rutile SnO<sub>2</sub> (P4<sub>2</sub>/mnm, #136), +3.6% biaxial strain in the (110) plane
functional: r2SCAN
remark: without LO-TO splitting
highest zone-center phonon: 721 cm⁻¹
measured: unstrained SnO2 (rutile, P42/mnm): highest zone-centre phonon = 779.2 cm⁻¹ (powder, Raman)

KHO (Cmc2<sub>1</sub>, #36)
functional: GW (G₀W₀@HSE06)
theoretical band gap: 7.20 eV